First-principles data

formula; space group; method; volume [Å³/atom]; observed
InAlP2 (indium aluminum phosphide); I-42d, No. 122; revPBE; 23.8; -
YNiC2 (yttrium nickel carbide); Amm2, No. 38; MS2; 12.0; -
orthorhombic Cr3C2; -; PBE0; 9.2; volume 8.98 Å³/atom (diffraction)
La2O2(SO4); C2/c, No. 15; vdW-DF3-opt2; 13.6; -
Rb2ZrF6 (rubidium zirconium fluoride); P-3m1, No. 164; r2SCAN+D4; 17.0; volume 17.60 Å³/atom (diffraction)
AlB2-type YB2; -; LAK; 12.3; volume 12.12 Å³/atom (diffraction)
half-Heusler HfPdSn; F-43m, No. 216; vdW-DF3-opt2; 21.0; volume 20.83 Å³/atom (diffraction)
Nb2SnC MAX phase; P63/mmc, No. 194; revPBE; 16.2; -
NbI5 (niobium iodide); P-1, No. 2; HSE06+D3; 36.0; volume 37.95 Å³/atom (diffraction)
cerussite (PbCO3); -; vdW-DF-cx; 13.3; volume 13.54 Å³/atom (diffraction)
orthorhombic SrPbO3; -; PBE0; 14.5; volume 14.54 Å³/atom (diffraction)
YbCl2 (ytterbium chloride); Pbca, No. 61; MACE-MPA-0 (a learned potential that was trained on PBE), at its own relaxed structure and not DFT's; 24.3; volume 25.61 Å³/atom (diffraction)
stannite Cu2ZnGeSe4; I-42m; optB86b-vdW; 22.1; volume 21.73 Å³/atom (diffraction)
alpha-Bi2O2(SeO3); -; r2SCAN+D3; 15.8; volume 15.91 Å³/atom (293 K, diffraction)
PbHfO3 (lead hafnium oxide); Pbam, No. 55; r2SCAN0; 14.0; volume 14.10 Å³/atom (100 K, diffraction)
Ba2V2Te2O11; P21/m, No. 11; MS2; 16.3; volume 16.18 Å³/atom (293 K, diffraction)